{"formula": "FeCo₂", "sg": "P6̄m2, no. 187", "case": "pressure: 12 GPa", "xc": "DFT (PBEsol)", "remark": "doubtful", "mean atomic volume [Å3/atom]": 9.7}
{"formula": "YCd₄BiO₄", "sg": "P4/mmm, no. 123", "xc": "DFT (PBE)", "mean atomic volume [Å3/atom]": 19.0}
{"formula": "GaPO₄", "sg": "I4̄, no. 82", "xc": "WC", "mean atomic volume [Å3/atom]": 15.3, "observed": "GaPO4 (P3121): volume 12.74 Å³/atom (293 K, diffraction)"}
{"formula": "ordered Cs₀.₅Na₀.₅F", "sg": "R3̄m, no. 166", "xc": "SevenNet-0 (machine-learned potential)", "mean atomic volume [Å3/atom]": 20.2}
{"formula": "CaZn2Cu3", "sg": "Cmmm", "case": "+1.5% uniaxial strain along [100]", "xc": "DFT (PBEsol)", "mean atomic volume [Å3/atom]": 15.5}
{"formula": "Sr₂ZrTiO₆", "sg": "Fm3̄m, no. 225", "case": "+1% strain applied along the [111] axis", "xc": "DFT (PBEsol)", "mean atomic volume [Å3/atom]": 12.9}
{"formula": "Au3InSn4", "sg": "P-3m1", "xc": "DFT (PBEsol)", "mean atomic volume [Å3/atom]": 24.1}
{"formula": "YAl3O6", "sg": "C2/m", "xc": "SevenNet-l3i5 (machine-learned potential)", "mean atomic volume [Å3/atom]": 11.7}
{"formula": "WC", "sg": "P6₃mc, no. 186", "xc": "WC", "mean atomic volume [Å3/atom]": 12.5, "observed": "WC (P-6m2): volume 10.32 Å³/atom (diffraction)"}
{"formula": "TiMoSe4", "sg": "Pmma", "case": "at 2 GPa", "xc": "PBE+D3(BJ)", "mean atomic volume [Å3/atom]": 19.5}
{"formula": "WP2", "sg": "C2/m", "case": "-3% uniaxial strain along [010]", "xc": "DFT (PBEsol)", "mean atomic volume [Å3/atom]": 14.2, "observed": "unstrained WP2 (C2/m): volume 14.60 Å³/atom (diffraction)"}
{"formula": "Sr3SnTi2O9", "sg": "Cmmm", "case": "+1.6% biaxial strain in the (001) plane", "xc": "DFT (PBEsol)", "mean atomic volume [Å3/atom]": 12.6}